Simulation summary

r2SCAN run on YAgTe₂ in I-42d finished: G_VRH = 5.54 GPa, Hill-averaged Young's modulus = 15.84 GPa, elastic tensor component C11 = 41.21 GPa, elastic tensor component C12 = 33.36 GPa, elastic tensor component C13 = 35.98 GPa
rVV10 run on C₁₃H₁₀N₄Te₅ in C2 (remark: doubtful) finished: me* = 3.43 m_0
PBEsol run on In₄HgP₄Se in R3m finished: enthalpy of formation = -0.21 eV/atom
r2SCAN run on W₈Nb in I4/mmm, +3% biaxial strain in the (001) plane finished: electronic density of states near the Fermi level (within about 0.2 eV) = 0.375 states/eV per atom, E(ε) − E(0) = 47.97 meV per atom, average in-plane stress (tensile positive) = 15.48 GPa
r²SCAN+D4 run on 1T-SiTe₂ finished: reflectance (589 nm) = 39.07 %, optical constant n at 589 nm = 3.469, optical extinction coefficient at a wavelength of 589 nm = 1.674, optical constant n at 193 nm = 1.364, optical extinction coefficient at a wavelength of 193 nm = 2.228
HSE06 run on BaSBr in C2/m finished: computed energy band gap = 2.83 eV
r2SCAN run on Co₇Cu₅ in P3m1, on the lattice of Ru5Co7 finished: average nearest-neighbor distance = 2.516 Å, average distance from the Cu site to its 12 nearest neighbors = 2.599 Å
r2SCAN run on Ga₂Ca₃O₆ in I4/mmm, +1% uniaxial strain along [100] finished: cell volume per atom = 12.3 Å^3/atom
PBEsol run on LuNiSi in I41md finished: incompressibility = 125 GPa
r2SCAN run on Sc₄Au₄TeSe₇ in Pm, on the lattice of Au4In4TeSe7 (remark: doubtful: a control may not isolate what it is meant to, or may not be quite as described) finished: direction-averaged hole mass mh (harmonic mean) = 0.780 m_0
r2SCAN run on Al₅N₃P₂ in I4/mmm finished: electronic density of states near the Fermi level (within about 0.2 eV) = 0.143 states/eV per atom
HSE06+BSE run on alpha-PbO2-type GeO₂ in Pbcn, -1% biaxial strain in the (010) plane finished: refractive index n at 589 nm with electron-hole interaction = 1.986 [measured: unstrained GeO2 (amorphous): refractive index 1.608 (at 589 nm, 293 K)]
PBEsol run on HfN in P6₃/mmc, started as P63/mmc finished: incompressibility = 285 GPa [measured: HfN (Fm-3m): bulk modulus 260 GPa]
PET-OMat-S (machine-learned potential) run on Ga₅CoU in P4/mmm finished: cell volume per atom = 17.4 Å^3/atom [measured: volume 17.21 Å³/atom (diffraction)]
PBEsol run on CuGeF₆ in P-1 (remark: doubtful: the gap is so narrow that the bands may be inverted) finished: direction-averaged hole mass mh (harmonic mean) = 7.339 m_0
r2SCAN run on Sn₂GeCuSe₄ in Pm finished: electronic density of states near the Fermi level (within about 0.2 eV) = 0.431 states/eV per atom
PBEsol run on CoLiC₄O₄ in P-43m, at 6 GPa finished: cell volume per atom = 15.2 Å^3/atom
HSE06 run on Cd₃Zn₃SSe₅ in P3m1 finished: computed minimum direct band gap = 1.648 eV
PBEsol run on LiBC₄N₄ in P-43m finished: cell volume per atom = 16.6 Å^3/atom
r2SCAN run on PdPtLiZn in I4/mmm finished: elastic tensor component C44 = 72.59 GPa, polycrystalline Poisson's ratio ν (Hill average) = 0.310, longitudinal acoustic velocity (polycrystalline average) = 4.230 km/s, speed of sound (shear waves, polycrystal) = 2.219 km/s, Debye characteristic temperature from elastic data = 311.4 K
PBEsol run on NiPt₂Mg in P4/mmm, no spin finished: unit-cell parameter a = 3.896 Å, unit-cell edge length c = 3.650 Å, density = 14.18 g/cm³, average nearest-neighbor distance = 2.670 Å
PBEsol run on SnMnMg in P4/nmm, no spin finished: electronic density of states near the Fermi level (within about 0.4 eV) = 1.332 states/eV per atom, energy difference ΔE with respect to the ferromagnetically initialised state = 481.0 meV per Mn atom
LDA run on Ga₂Co₄TaMg in P4/mmm finished: net magnetization = 0.09 μ_B/atom
HSE06 run on MnS₂ in Fd-3m, on the lattice of TiS2 finished: net magnetization = 1.00 μ_B/atom